First-principles data

| Compound | Symmetry | Case | Method | Computed band-gap energy [eV] | expt. |
|---|---|---|---|---|---|
| silicon(IV) chloride (SiCl4) | I-43m | - | PBEsol+D3(BJ) | 5.37 | - |
| Li2MgBrCl3 | Amm2 | - | DFT (PBEsol) | 4.98 | - |
| cubic perovskite SrFeO3 | Pm-3m | +1.5% uniaxial strain along [001] | DFT (PBEsol) | 0.00 | SrFeO3 (Pm-3m): band gap 0.0 eV (film, ellipsometry) |
| wurtzite zinc monoxide | P63mc | +1.6% (10-10) biaxial strain, out-of-plane dimension fixed | DFT-LDA | 0.73 | unstrained ZnO (P63mc): band gap 3.3 eV (298 K) |